Q: What does TASK give for a (110) slab of GaZnPdRh (P4mm) (6.4 Å film)?
A: The calculated band-gap energy is 0.00 eV.

Q: What does HSE06 give for the (100) surface of AuSn5P4 (I4/mmm) (7.8 Å film)?
A: The calculated band-gap energy is 0.00 eV.

Task: estimate the PBEsol+DMFT result for TiZrSi (P4/nmm).
Answer: calculated band-gap energy 0.00 eV

Task: estimate the LDA result for a (10-10) slab of CrV5 (P63/mmc) (4.3 Å film).
Answer: calculated band-gap energy 0.00 eV

Q: What does HSE06 give for a (110) slab of Ag2CaTeSe4 (Imma) (5.7 Å film)?
A: The calculated band-gap energy is 1.35 eV.

Q: What does HSE06 give for cubic antiperovskite Ca3SiO?
A: The calculated band-gap energy is 0.48 eV.
As measured, Ca3SiO (Pnma) has a band gap of 0.87 eV (powder, diffuse reflectance).

Q: What does OFR2 give for Pt4Ba2AsP (F222)?
A: The calculated band-gap energy is 0.00 eV.

Q: What does r2SCAN+SOC give for the (001) surface of Zr2VN2 (C2/m) (11.0 Å film)?
A: The calculated band-gap energy is 0.00 eV.